First-principles data

Q: What does DFT (r2SCAN) give for KAl2Sb2O6F (space group No. 155)?
A: The volume is 17.7 Å³ per atom.

Task: estimate the r2SCAN+rVV10 result for Mg2O(CN2) (space group No. 123).
Answer: volume 12.7 Å³ per atom

Task: estimate the r2SCAN+rVV10 result for Sc3Se3S (space group No. 214).
Answer: volume 21.7 Å³ per atom

Q: What does DFT (r2SCAN) give for perovskite YGaO3 (space group No. 62)?
A: The volume is 11.0 Å³ per atom.

Q: What does DFT (r2SCAN) give for Li2Ru2Ge2B (space group No. 63)?
A: The volume is 12.7 Å³ per atom.

Q: What does DFT (r2SCAN) give for HoTi2Al (space group P63/mmc)?
A: The volume is 21.7 Å³ per atom.

In the lab, BPO4 (I-4) shows a volume of 10.38 Å³/atom (diffraction).
Q: What does DFT (r2SCAN) give for cristobalite-type boron phosphate?
A: The volume is 10.5 Å³ per atom.

Task: estimate the r2SCAN+rVV10 result for Si2CO2 (space group No. 62).
Answer: volume 11.2 Å³ per atom

Q: What does DFT (r2SCAN) give for Ba3N2 (space group C2/m)?
A: The volume is 32.0 Å³ per atom.

Q: What does DFT (r2SCAN) give for the Pa-Ni-Ag compound PaNiAg4 (space group No. 11)?
A: The volume is 17.8 Å³ per atom.

Task: estimate the DFT (r2SCAN) result for Co4Ga (space group R-3m).
Answer: volume 11.4 Å³ per atom

Task: estimate the DFT (r2SCAN) result for CsI2Cl (space group No. 160).
Answer: volume 43.3 Å³ per atom

Q: What does r2SCAN+rVV10 give for the silver sulfide Ag5S3 (space group No. 1)?
A: The volume is 19.4 Å³ per atom.

Q: What does DFT (r2SCAN) give for the Ca-Fe compound CaFe3 (space group No. 99)?
A: The volume is 18.8 Å³ per atom.

Task: estimate the DFT (r2SCAN) result for the gadolinium tungsten carbide GdWC2 (space group No. 62).
Answer: volume 13.3 Å³ per atom

Task: estimate the r2SCAN+rVV10 result for SiTeO5 (space group No. 4).
Answer: volume 11.9 Å³ per atom

In experiments on CaTa2O6 (Pnma), the volume is 12.41 Å³/atom (diffraction).
Q: What does DFT (r2SCAN) give for calcium metatantalate (space group No. 26)?
A: The volume is 12.9 Å³ per atom.

Q: What does r2SCAN+rVV10 give for the rhodium tungsten oxide Rh2WO7 (space group No. 14)?
A: The volume is 11.0 Å³ per atom.

Task: estimate the DFT (r2SCAN) result for FeCoB (space group P4/mbm).
Answer: volume 8.9 Å³ per atom

Q: What does DFT (r2SCAN) give for the sodium terbium hafnium oxide Na3TbHfO5 (space group No. 13)?
A: The volume is 12.8 Å³ per atom.

Q: What does SCAN give for the Ac-Mn-Ga compound AcMnGa3 (space group No. 221)?
A: The volume is 21.1 Å³ per atom.

Task: estimate the DFT (r2SCAN) result for TaVO3F4 (space group No. 6).
Answer: volume 14.3 Å³ per atom

Q: What does DFT (r2SCAN) give for TiCrGe (space group Pnma)?
A: The volume is 15.2 Å³ per atom.

Q: What does hybrid DFT (HSE06) give for Bi2VO5 (space group Pbcn)?
A: The volume is 13.8 Å³ per atom.

Q: What does DFT (r2SCAN) give for the Ti-Nb-Mn compound Ti3Nb2Mn5 (space group No. 123)?
A: The volume is 13.9 Å³ per atom.

Task: estimate the DFT (r2SCAN) result for the Lu-Co-Ru compound Lu2Co15Ru2 (space group No. 194).
Answer: volume 12.7 Å³ per atom

Q: What does DFT (r2SCAN) give for the uranium titanium carbide U2TiC2 (space group No. 12)?
A: The volume is 14.4 Å³ per atom.

Task: estimate the DFT (r2SCAN) result for AlSiO2N (space group No. 9).
Answer: volume 8.5 Å³ per atom

Q: What does r2SCAN+rVV10 give for Ag2S2O5 (space group P1)?
A: The volume is 13.7 Å³ per atom.

Q: What does DFT (r2SCAN) give for the Lu-Os-Pd compound LuOsPd (space group No. 143)?
A: The volume is 18.2 Å³ per atom.

Q: What does DFT (r2SCAN) give for Ge3MoN4 (space group R3m)?
A: The volume is 12.6 Å³ per atom.

Task: estimate the DFT (r2SCAN) result for the nickel aluminum arsenide Ni4AlAs3 (space group No. 187).
Answer: volume 13.9 Å³ per atom